DFT results

B19 IrMo (Pmma, orthorhombic) (-1% uniaxial strain along [001]) was studied in r2SCAN+SOC, where its V/N equals 14.6 Å³ per atom. As measured, unstrained IrMo (Pmma) has a volume of 14.64 Å³/atom (diffraction).